Calculated properties

orthorhombic Mn2Fe2Pd3Ni [F222, #22] | DFT-r2SCAN | N(E) within ~0.4 eV of EF 0.655 states/eV per atom | spin polarisation near the Fermi level -61.19 % | maximum local spin moment 4.047 μB
rhombohedral RbNbCl6(11-20) surface [R-3m, #166], 19.2 Å thick film | r2SCAN+rVV10 | computed bandgap 2.2 eV
monoclinic GaAl5P4As2 [Cm, #8], germanium dopant on a phosphorus site (site 4 of 4), 1 out of 12 | DFT-PBEsol (remark: doubtful) | total magnetic moment per cell 0.434 μB | maximum local spin moment 0.070 μB
monoclinic Be8Se5O3 [Cm, #8] | DFT-r2SCAN | optical absorption threshold at 10 per micron 4.463 eV | spectral reflectance at 589 nm 17.47 % | index of refraction at 589 nm 2.436 | optical extinction coefficient at a wavelength of 589 nm 0.000 | index of refraction at 193 nm 3.079 | optical extinction coefficient at a wavelength of 193 nm 1.319
A7 antimony, substitutional yttrium dopant, 6.25% Y doping | DFT (LDA) | N(E) within ~0.4 eV of EF 0.217 states/eV per atom
orthorhombic RuB2 (ruthenium diboride) [Pmmn, #59], (110) face, 9.7 Å thick film | BLYP | computed bandgap 0.0 eV [lab value: bulk RuB2 (Pmmn): band gap = 0 eV (a metal, no gap)]
orthorhombic Sc5Co2Te [Fmmm, #69], bismuth dopant on a scandium site (4-fold site), 1 out of 20 | DFT-HSE06 | N(E) within ~0.4 eV of EF 0.557 states/eV per atom
ilmenite-type zinc metagermanate, arsenic dopant on a germanium site, 1 out of 8 | DFT-HSE06 | computed widest gap in the density of states around EF 3.584 eV | computed energy separation between the highest filled and lowest empty states 0.000 eV
orthorhombic BaPdZn2(110) surface [Cmcm, #63], 11.8 Å thick film | SevenNet-0 (machine-learned potential) | surface energy γ 0.6 J/m^2
trigonal Mg3CuAl3Ge2 [P31m, #157], neutral interstitial magnesium, vs. pure elements, 27 atoms/cell | PBEsol+D3(BJ) (remark: doubtful: it includes the strain energy of another functional's geometry) | formation enthalpy 2.1 eV
GdOCl [P4/nmm], S substituting for Cl, 1 in 8 | PET-OMat-S (machine-learned potential) | substitution energy E_sub 2.6 eV
HfZrCrMn3 [R3m] | SevenNet-0 (machine-learned potential) | ΔH_mix relative to Zr2CrMn3 (R-3m) and Hf2CrMn3 (R-3m) -1.346 meV/atom